{"formula": "La3OPb", "sg": "Pm-3m", "xc": "PBEsol", "density ρ [g/cc]": 8.44, "DOS at the Fermi level [per eV per atom]": 0.89}
{"formula": "MoPSe2", "sg": "P-3m1", "xc": "r²SCAN+D4", "formation energy [eV per atom]": -0.56}
{"formula": "AgBrI", "sg": "P-1", "xc": "LDA", "magnetic moment [Bohr magnetons per atom]": 0.00}
{"formula": "Hg3I2Te2", "sg": "C2", "case": "ISPIN = 1", "xc": "r²SCAN+rVV10", "cell volume per atom [Å³/atom]": 35.5, "expt.": "Hg3I2Te2 (C2/c): volume = 34.77 Å³/atom (diffraction)"}
{"formula": "BeOsSi", "sg": "P4/nmm", "xc": "r2SCAN", "density ρ [g/cc]": 10.82, "E_hull (compound itself excluded from the hull) [meV atom⁻¹]": 170, "cohesive energy per atom [eV per atom]": 5.87}
{"formula": "FeB (iron monoboride)", "sg": "P-6m2", "xc": "r2SCAN", "remark": "the magnetic order is undecided", "magnetic moment [Bohr magnetons per atom]": 0.00, "expt.": "FeB (Pnma): net moment = 0.55 μB/atom (from magnetic isotherms, on a polycrystal)"}
{"formula": "Li2Hg2Te3", "sg": "Imm2", "xc": "r2SCAN", "formation energy [eV per atom]": -0.59}
{"formula": "Ca2H3O6Sb", "sg": "P31m", "xc": "r2SCAN", "density ρ [g/cc]": 3.47, "cohesive energy per atom [eV per atom]": 4.53}
{"formula": "AsF3", "sg": "P212121", "xc": "r²SCAN+rVV10", "density ρ [g/cc]": 3.50, "cohesive energy per atom [eV per atom]": 3.72}
{"formula": "beta-cuprous iodide", "sg": "P-3m1", "xc": "r²SCAN+D4", "magnetic moment [Bohr magnetons per atom]": 0.00}
{"formula": "BaThO3 (barium thorium oxide)", "sg": "R-3", "case": "temperature: 300", "xc": "Boltzmann equation in PET-OMat, on a structure that the potential relaxed and DFT didn't", "average lattice thermal conductivity at room temperature from the Boltzmann transport equation with a machine-learned potential [W/mK]": 3.79, "κL along the highest-κL direction (BTE, MLIP, 300 K) [W/mK]": 4.44, "phonon thermal conductivity κph in the direction where it is lowest, from the Boltzmann equation with an ML potential at room temperature [W/mK]": 2.50, "max-to-min anisotropy ratio of the phonon thermal conductivity at room temperature from BTE calculations with a machine-learned force field": 1.78, "MLIP-BTE average κ_lat at room temperature with no isotope scattering [W/mK]": 3.80, "mean relative phonon linewidth at room temperature (BTE, machine-learning potential) [%]": 2.9}
{"formula": "As2Mg4Se", "sg": "Fd-3m", "xc": "r²SCAN+rVV10", "formation energy [eV per atom]": -0.89}